First-principles data

Crystal; Symmetry; Functional; Result; lab value
SrMn2As2; P-3m1; r²SCAN; computed least direct gap 1.36 eV; -
tetragonal BaSrAlF7; P4/nmm, No. 129; r²SCAN; formation energy -4.07 eV per atom; -
hexagonal ScNi4B; P6/mmm, No. 191; r²SCAN; computed band gap 0.00 eV; -
Co2FeAl; Fm-3m; r²SCAN; formation energy -0.39 eV per atom; Co2FeAl (alloy, Pm-3m): formation enthalpy -90 kJ/mol (298 K, high-temperature direct synthesis calorimetry)
Heusler Co2FeSi; -; r²SCAN; formation energy -0.42 eV per atom; formation enthalpy -154 kJ/mol (powder, 298 K, high-temperature direct synthesis calorimetry)
CsFe2AsSe; I4mm; r²SCAN; volume 24.6 Å³ per atom; -
tetragonal LaCo2As2; I4/mmm, No. 139; r²SCAN; volume 17.3 Å³ per atom; volume 17.21 Å³/atom (298 K, diffraction)
KCuCoS2; I-4m2; r²SCAN; "strain at the best match to Ni(001) that keeps its symmetry 10.2 %; smallest cell that fits Ni(001) within 2% 30 Å²; strain at the best simple match to Ni(001) that keeps its symmetry 10.2 %; strain at the best simple match to Ni(001) 10.2 %"; -